Computed values

| Formula | Space group | Functional | E_form [eV per atom] | measured |
|---|---|---|---|---|
| orthorhombic Cs2ZnGe3Se8 | P212121 | LAK | -0.76 | - |
| orthorhombic In2Te3 | Imm2 | PET-OMATPES (a learned potential that was trained on r2SCAN), at its own relaxed structure and not DFT's | -0.46 | In2Te3 (ZnS type, F-43m): formation enthalpy -199 kJ/mol (298 K) |
| monoclinic KInSe2 | C2/c | r²SCAN | -1.11 | - |
| α-SrSiO3 | C2/c | GGA-PBE | -3.01 | formation enthalpy -1633.9 kJ/mol (298 K) |
| monoclinic K3Ta2AsSe11 | Cc | revTPSS | -0.77 | - |
| YAl2 | Fd-3m | HSE06 | -0.59 | formation enthalpy -160.4 kJ/mol, or -0.5542 eV/atom (Calvet calorimetry) |
| Ba4Cu3Ge20 | Pm-3n | r²SCAN | -0.33 | - |
| rock salt ThC | Fm-3m | GGA-PBE | -0.28 | formation enthalpy -29.6 kcal/mol (298.15 K, combustion calorimetry) |
| monoclinic KZn4(BO3)3 | P2/c | r2SCAN+rVV10 | -2.15 | - |
| Hg3Se2Br2 | C2/m | PBE+D3 | -0.34 | - |
| orthorhombic SrBi2Nb2O9 | Cmc21 | r²SCAN | -2.50 | - |
| CsCl-type TmCd | Pm-3m | BLYP | -0.29 | - |
| KIn(TeO3)2 | Pnma | SCAN | -1.51 | - |
| elpasolite Cs2AgBiBr6 | - | r2SCAN, corrected for spin-orbit coupling | -1.27 | - |
| monoclinic KYbSiS4 | P21 | MS2 | -1.42 | - |
| Na3Sn2ClF6 | R-3c | PBE0 | -2.46 | - |
| perovskite KCoF3 | Pm-3m | MS2 | -2.37 | - |
| tetragonal Cu3SbSe4 | I-42m | r2SCANh | -0.27 | formation enthalpy -178.6 kJ/mol (298 K, EMF) |
| matlockite-type PbBrF | - | LDA | -1.74 | - |
| B2 IrAl | Pm-3m | r2SCAN, corrected for spin-orbit coupling | -1.01 | formation enthalpy -185 kJ/mol (give or take 0.018, by direct synthesis calorimetry) |
| CsCl-type RhGa | - | OFR2 | -0.66 | formation enthalpy -146 kJ/mol (give or take 0.024, by direct synthesis calorimetry) |
| roquesite (CuInS2) | - | GGA-PBEsol | -0.51 | formation enthalpy -221.7 kJ/mol, or -0.5744 eV/atom |
| weissbergite (TlSbS2) | P-1 | r2SCAN+D3 | -0.42 | - |
| chalcopyrite AgInTe2 | - | r2SCAN+rVV10, corrected for spin-orbit coupling | -0.32 | formation enthalpy -115 kJ/mol (at 298 K, by electromotive force measurements) |